DFT results

formula	space group	system	functional	remark	calculated direct band gap [eV]	measured
Sb6SSe4Te4	-	sheet	PBEsol0	-	1.804	-
γ-silicon nitride	#227	-	LDA	-	3.209	band gap = 5.05 eV (γ, spinel, direct)
Li2SbNbO6	#123	-	PBE	-	1.786	-
InGaPSb	Pmm2	-	B3PW91	doubtful: the run may have ended in a false, metastable or unconverged electronic or spin state	0.275	-
GaAl3O6	R3	+0.75% biaxial strain in the (0001) plane	HSE06@PBE	-	6.876	GaAl3O6 (alloy, R-3c): band gap = 7.88 eV (film, XPS energy-loss onset)
MgZn3SSe2Te	#6	-	PBE0	-	2.314	-
CuBiBr2I2	#10	-	vdW-DF-C09	-	0.335	-
NaLiNb2O6 (sodium lithium niobium oxide)	#146	-	WC	-	3.918	-